Computed values

compound; space group; case; theory; atomic volume [Å3/atom]; observed
Re3SnC; Pm-3m; -; PET-OMat-S (machine-learned potential); 14.4; -
VMoGe4; P6222; -; GGA-PBE; 16.6; -
silver(I) selenide; Pn-3m; at 0.5 GPa; PBEsol+D3(BJ); 27.8; Ag2Se (P212121) at ambient pressure: volume = 19.80 Å³/atom (diffraction)
ordered Cd0.5Mg0.5CS3; R-3; (0001) plane strained biaxially by +0.5%; r²SCAN; 19.3; -
ordered Sc0.8Ga0.2N; C2/m; -; GGA-PBE; 11.2; -
potassium hexafluoroarsenate; R-3; -; CHGNet 0.3.0 (machine-learned potential); 17.5; KAsF6 (R-3m): volume = 14.11 Å³/atom (diffraction)
gallium antimonide-I; -; -; MS2; 28.5; -
HfGeSi2O8; I-4m2; (001) plane strained biaxially by -0.8%; MACE-MPA-0+D3(BJ) (machine-learned potential); 10.0; -
CdSnSb2; R3m; -; GGA-PBE; 37.0; -
ordered AlAs0.5P0.5; P-4m2; -; rSCAN; 21.6; -
BiSbS3; R3m; -3% [1-100] uniaxial strain; vdW-DF-cx; 24.7; -
ordered IrNi3Ge0.5Si3.5; Pm; (001) plane strained biaxially by -1%; GGA-PBEsol; 12.5; -
w-boron nitride; P6_3mc; +1.2% [1-100] uniaxial strain; DFT-LDA; 5.9; unstrained BN (F-43m): volume = 5.91 Å³/atom (diffraction)
Sr2NCl; R-3m; -; CHGNet 0.3.0+D3(BJ) (machine-learned potential); 22.5; volume = 22.81 Å³/atom (diffraction)
MgI2O6; P3; -; PBE+D3(BJ); 14.1; -
VW3; Cmmm; -; GGA-PBEsol; 15.0; -
indium(III) oxide; P3_121; (11-20) plane strained biaxially by -0.5%; MACE-MPA-0 (machine-learned potential); 12.7; unstrained In2O3 (R-3c): volume = 12.61 Å³/atom (diffraction)
ordered InSb0.5As0.5; P3m1; -; r²SCAN; 31.6; -
Zr2TiSnS8; C2/m; (100) plane strained biaxially by +0.8%; GGA-PBE; 23.6; -
NdPO4; P6222; -; GGA-PBEsol; 15.2; NdPO4 (P21/c): volume = 12.14 Å³/atom (diffraction)
linnaeite (tricobalt tetrasulfide); -; (110) plane strained biaxially by -0.75%; GGA-PBE; 14.2; unstrained Co3S4 (Fd-3m): volume = 14.91 Å³/atom (diffraction)
delta′-dititanium nitride; -; (001) plane strained biaxially by +3%; r²SCAN; 13.1; unstrained Ti2N (I41/amd): volume = 12.58 Å³/atom (diffraction)
IrSn2; Fm-3m; -; PW91; 22.5; volume = 21.22 Å³/atom (diffraction)
T2-V5B2Si; -; +2% [110] uniaxial strain; r²SCAN; 11.2; unstrained V5B2Si (I4/mcm): volume = 11.38 Å³/atom (diffraction)